* InSb2S4I [C2/m]: hybrid DFT (HSE06) theoretical least direct gap 2.15 eV
* Ag1 S2 Sb1 [R-3m, no. 166]: hybrid DFT (HSE06) theoretical least direct gap 1.38 eV [experiment: Ag1 S2 Sb1 (miargyrite, monoclinic, Cc): band gap 1.72 eV (powder, diffuse reflectance spectroscopy)]